DFT results

Task: estimate the DFT (r2SCAN) result for TaTiIr10 (Pmmm) (-2% biaxial strain in the (001) plane) (remark: doubtful).
Answer: energy relative to the unstrained cell 22.85 meV/atom

Task: estimate the OFR2 result for LaFeIrSi2 (C2) (remark: doubtful: it includes the strain energy of another functional's geometry).
Answer: formation energy -0.85 eV/atom

Q: What does DFT (PBEsol) give for ordered Sr2CaSn0.5Ge0.5Se4 (#12) (+1.2% shear strain between [001] and [010]) (remark: doubtful)?
A: The hole mass (harmonic mean over directions) is 0.762 m_e.

Task: estimate the GFN1-xTB (tight binding) result for zirconium monosulfide (ZrS) (#129).
Answer: volume 20.1 Å³/atom
In experiments on ZrS (P4/nmm), the volume is 19.88 Å³/atom (diffraction).

Q: What does DFT (r2SCAN) give for Ni2Al3 (I4/mmm)?
A: The density of states within about 0.2 eV of the Fermi level is 0.249 states/eV per atom.

Task: estimate the DFT (LDA) result for PuGa (#139) (remark: doubtful: it relaxed to a cell whose proportions differ from the given one's by over 8%).
Answer: volume 18.6 Å³/atom

Task: estimate the RPA@r2SCAN result for NaSbTe2 (#160) (remark: doubtful: it includes the strain energy of another functional's geometry).
Answer: formation energy -0.50 eV/atom

Task: estimate the HLE17 result for NaLiGaSbS4 (#10).
Answer: calculated band gap 0.98 eV

Task: estimate the LAK result for GeSi7C2 (Cm).
Answer: calculated band gap 0.29 eV

Task: estimate the PET-OMAD-S (machine-learned potential) result for Pb4GeSe4Te (#160) (remark: without LO-TO splitting).
Answer: highest zone-center phonon 161 cm-1

Task: estimate the DFT (r2SCAN) result for KLiCrO4 (#82) (+2% biaxial strain in the (001) plane, other dimensions held).
Answer: calculated smallest direct gap 3.193 eV

Task: estimate the DFT (PBEsol) result for NaHg2GaS4 (Fmm2).
Answer: lattice constant a 8.595 Å, lattice constant b 8.598 Å, lattice constant c 10.44 Å, density 5.356 g/cm³ and mean distance to the nearest neighbour 2.398 Å